Computed values

When an atomically thin sheet of ScGeBiTe4 (R3m) (1 layer) is calculated with rev-vdW-DF2 (remark: doubtful), the ionisation energy is 4.77 eV.
When an arsenic-for-sulfur substitution (site 3 of 4) in W3MoS4Se4 (P3m1) (1 in 12) is calculated with GFN1-xTB (tight binding), the calculated largest energy gap near the Fermi level is 0.267 eV and the calculated HOMO-LUMO energy gap ΔEHL is 0.000 eV.
When a phosphorus-for-germanium substitution in Si4Ge3C (P-43m) (1 in 12) is calculated with GGA-PBE (remark: doubtful: it includes the strain energy of another functional's geometry), the ΔE_sub is -0.40 eV.
We ran PET-OMat-S (machine-learned potential) on ThRu2Ge2 (thorium ruthenium germanide) (I4/mmm) and found that its V/N is 18.5 Å^3/atom.
We ran r²SCAN on the (11-20) surface of Pb2SnSe3 (lead tin selenide) (P-3m1) (8.6 Å film) and found that its average nearest-neighbor distance ⟨dNN⟩ is 2.808 Å, its vertical distance between the film's topmost and bottommost nuclei is 6.624 Å and its shortest interatomic distance d_min is 2.743 Å.
We ran GGA-PBE on a neutral oxygen-site vacancy (next to 5 Mg and 1 Zn) in Mg5ZnO6 (magnesium zinc oxide) (C2/m) (36-atom cell, from the pure elements) and found that its defect formation enthalpy ΔHf is 5.87 eV.
When the Ni-Cu-Al compound NiCuAl (Imm2) is calculated with GGA-PBE, the V/N is 12.2 Å^3/atom.
When the (11-20) surface of InGaNSb (P3m1) (5.8 Å film) is calculated with LDA (remark: doubtful: it includes the strain energy of another functional's geometry), the E_surf is 0.53 J/m².
We ran GGA-PBEsol on Ta2CN (Imm2) and found that its density is 14.69 g/cc, its average nearest-neighbor distance ⟨dNN⟩ is 2.217 Å, its average distance from C to its 6 nearest neighbors is 2.234 Å and its average distance from N to its 6 nearest neighbors is 2.236 Å.
When Ga3Al2As3P2 (Cm) is calculated with LDA, the average distance from P to its 4 nearest neighbors is 2.357 Å and the average distance from As to its 4 nearest neighbors is 2.428 Å.
When In2PBr (Pmn21) is calculated with HSE06@PBE (remark: doubtful: the k-points may have missed a band edge, or a crossing of bands), the calculated Eg is 0.71 eV.
Experiment gives the (110) surface of InP (F-43m) an ionisation energy of 5.69 eV ((110) face, photoelectric threshold). We ran GGA-PBEsol on the (110) surface of zinc-blende InP (F-43m) (18.7 Å film) and found that its ionisation energy is 5.17 eV.